Simulation summary

PtAgCu6 [P4/mmm] by PBEsol => average DOS within approximately ±0.4 eV of the Fermi level 0.290 states/eV per atom
CdCuSi2P4 [I-4] by LDA => average DOS within approximately ±0.4 eV of the Fermi level 0.442 states/eV per atom, formation energy referenced to the I-42d phases of CuSiP2 and CdSiP2 32.90 meV/atom
BiAsS3 [Pnma], (010) surface, 3.8 Å film by HSE06 (remark: doubtful: it includes the strain energy of another functional's geometry) => γ_surf -0.01 J/m^2
Pt2Ni3 [I4/mmm] by HSEsol => magnetic moment 0.66 Bohr magnetons per atom
Hf3PtS8, neutral Pt-on-Hf antisite (site 1 of 2) in a sheet, 36-atom cell by vdW-DF2 => ionization energy 6.53 eV
Pb2SnS2Te [P-3m1] by PET-OMat-S (machine-learned potential) => isotropic shear modulus μ (Hill approximation) 23.40 GPa, VRH Young's modulus 60.17 GPa, C11 76.82 GPa, C12 28.44 GPa, C13 36.97 GPa, C33 63.41 GPa
FeIr3Zn2 [Cmmm], (010) surface, 19.0 Å film by r²SCAN => work function Φ 5.08 eV
Sr2SnS3 [C2/c], (001) surface, 4.0 Å film by HSEsol => ionization energy 4.18 eV
ZnGa2S4 [P-42m] by HSE06 => calculated widest gap in the density of states around EF 3.137 eV, calculated HOMO-LUMO energy gap ΔEHL 3.137 eV
SrCuCo2F8 [Cmmm], (010) surface, 10.8 Å film by r²SCAN => ionization energy 5.67 eV
chalcopyrite zinc silicon diphosphide [I-42d] by r²SCAN+rVV10 => calculated widest gap in the density of states around EF 1.484 eV, calculated HOMO-LUMO energy gap ΔEHL 1.484 eV; vs experiment: band gap 2.1 eV (chalcopyrite, earlier experiments on single crystals)
CaH4SeO6 [C2/c], neutral v_O defect (next to 1 Se), 24-atom cell, from the pure elements by MACE-MPA-0 (machine-learned potential) => formation energy 1.15 eV
SrAgBi [R-3m], (11-20) surface, 7.5 Å film by BLYP => work function Φ 3.04 eV
barium platinate (BaPtO3) [P63mc] by HSE06 => calculated electronic band gap 3.82 eV
ScInS2, slab model of the (11-20) surface, about 7 Å thick (on the ordered crystal's own axes) by r²SCAN => ionization energy 5.10 eV
Rb2TiBr2Cl4 [I4/mmm] by LDA (remark: doubtful) => me* 1.54 m_e
Cs5AuAs2 [R-3m] by PET-OMAD-S (machine-learned potential) => V/N 37.9 Å³/atom
TiRh3 [Pm-3m], Pb substituting for Ti, 1 in 8 by PBEsol => average DOS within approximately ±0.4 eV of the Fermi level 0.876 states/eV per atom
CaBiO2I [I4mm], (100) surface, 9.9 Å film by HISS+SOC => conduction band minimum below the vacuum level 3.58 eV
lithium metagallate (LiGaO2) [I-42d], (110) surface, 7.9 Å film by PBEsol => γ_surf 1.32 J/m^2
Sc2MoO6 [P42/mnm] by SCAN+rVV10 (remark: doubtful: it includes the strain energy of another functional's geometry) => heat of formation -3.17 eV per atom
InSbCl6 [P312], neutral O_i defect, 24-atom cell, from the pure elements by PBEsol+D3(BJ) (remark: doubtful: it includes the strain energy of another functional's geometry) => formation energy 0.29 eV
GaAl3P2As2 [P-4m2], In_Al defect (next to 4 As), 1 in 12 by AM05 => ΔE_sub 0.56 eV
cuprite red copper oxide, In_Cu defect, 1 in 32 by vdW-DF-cx => calculated widest gap in the density of states around EF 0.607 eV, calculated HOMO-LUMO energy gap ΔEHL 0.607 eV; vs experiment: undoped Cu2O (cuprite, Pn-3m): band gap 2.2 eV
Cd4SnS4Se [Cm], neutral v_S defect (site 3 of 4), 30-atom cell by PBEsol => average outward breathing displacement of the defect's nearest neighbours 0.072 angstrom, maximum displacement of a host atom from its unrelaxed position 0.142 angstrom
La8RuIrPt2 [P2/m], neutral Ru_i defect, 24-atom cell by r²SCAN => maximum displacement of a host atom from its unrelaxed position 0.336 angstrom
Sn2GeSi5 [P3m1] by r²SCAN => a 4.051 angstrom, c 26.85 angstrom
germanium(IV) selenide (GeSe2) [C2/m], I_Se defect, 1 in 24 by rVV10 (remark: doubtful) => total spin magnetic moment of the cell 0.227 μB, maximum local spin moment 0.024 μB
Hf2TaS3Se3 [R3], isolated sheet, 2 layers by HSE06+D3(BJ) => average DOS within approximately ±0.2 eV of the Fermi level 0.351 states/eV per atom
NbZn2Ga [P4/mmm], neutral Nb_Ga defect, 32-atom cell, from the pure elements by r²SCAN => formation energy 1.75 eV
ScHfMo4 [F-43m], neutral v_Sc defect, 24-atom cell, from the pure elements by PBEsol => formation energy 5.33 eV
RuPtNi2Al4 [P4mm] by HSE06 => calculated electronic band gap 0.00 eV